Computed values

crystal & symmetry & system & functional & remark & calculated band gap E$_g$ [eV] & observed \\
\hline
Pt$_3$Sn$_2$Pb & R32, no. 155 & - & HSE06 & - & 0.00 & - \\
HfCu$_3$S$_4$ & P-43m, no. 215 & - & HISS & - & 0.00 & - \\
Ag2CdSiS4 & Pmn21 & +1.6% biaxial strain in the (010) plane & PBEsol+D3 & - & 1.25 & unstrained Ag2CdSiS4 (Pmn21): band gap 2.56 eV (powder, diffuse reflectance) \\
Hf$_2$S$_3$ & R-3m, no. 166 & - & rVV10 & - & 0.00 & - \\
Bi$_2$O$_2$Te (bismuth oxytelluride) & I4/mmm, no. 139 & +1.6% biaxial strain in the (110) plane, other dimensions held & MN12-L & - & 0.00 & - \\
Be2Zn3CdSe2Te4 & C2 & - & r2SCAN & - & 1.78 & - \\
GaAl2P2Sb & Imm2 & - & MVS & - & 1.49 & - \\
Sr$_4$P$_3$N & Cm, no. 8 & - & r2SCAN & - & 0.00 & - \\
In$_2$AlGaSSe$_3$ & Cm, no. 8 & - & rVV10 & - & 0.53 & - \\
RuNi$_2$AgAl$_4$ & P4/mmm, no. 123 & - & HISS+SOC & - & 0.00 & - \\
KRbNaInF6 & F-43m & - & PBEsol & - & 5.40 & - \\
β-magnesium silver antimonide & - & - & rMS-RPBEl & - & 0.00 & MgAgSb (I-4c2): band gap 0.16 eV (estimate from experiment) \\
rutile germanium oxide & P4$_2$/mnm, no. 136 & +0.8% uniaxial strain along [110] & LDA & - & 1.54 & unstrained GeO2 (rutile, P42/mnm): band gap 4.68 eV (10 K, optical absorption) \\
Be$_2$Zn$_3$S$_4$Se & I-4m2, no. 119 & +3.6% shear strain between [100] and [001] & HSE06 & - & 3.82 & - \\
LiZrPdIn & F-43m, no. 216 & - & HSE06 & - & 0.83 & - \\
SrAg$_2$GaSn & I4mm, no. 107 & on the lattice of SrAg2GaGe & HSE06 & - & 0.00 & - \\
MgCdZn$_4$Se$_2$Te$_4$ & C222, no. 21 & +3.6% shear strain between [100] and [010] & AM05 & - & 1.04 & - \\
LaTeI & P4/nmm, no. 129 & - & LC-ωPBE & - & 5.60 & - \\
BaPbCu$_4$O$_6$ & C2/m, no. 12 & - & HSEsol & - & 0.00 & - \\
Ga$_5$Al$_3$Sb$_4$As$_4$ & Amm2, no. 38 & -3% uniaxial strain along [100] & r2SCAN & - & 0.35 & - \\
KBa$_2$ReO$_6$ & Fm-3m, no. 225 & - & DSH & - & 4.18 & - \\
Zr$_6$C$_5$ & C2/m, no. 12 & - & HSE06 & - & 0.00 & - \\
ZnSiN2 & I-42d & -1% biaxial strain in the (110) plane & HSE06 & - & 4.55 & - \\
Cs$_2$MoF$_5$ & P4/mmm, no. 123 & +1.5% biaxial strain in the (001) plane & PBEsol & not the ground state & 1.04 & - \\